Task: estimate the DFT (r2SCAN) result for scheelite-type PWO (I4_1/a).
Answer: average volume per atom 15.1 Å^3/atom
In experiments on PbWO4 (I41/a), the volume is 14.89 Å³/atom (diffraction).

Task: estimate the r2SCAN+rVV10 result for Au2ZrCl6 (C2/m).
Answer: average volume per atom 26.3 Å^3/atom

Q: What does DFT (r2SCAN) give for InZrF7 (P4_2nm)?
A: The average volume per atom is 14.4 Å^3/atom.

Task: estimate the DFT (r2SCAN) result for UNi4In (F-43m).
Answer: average volume per atom 14.3 Å^3/atom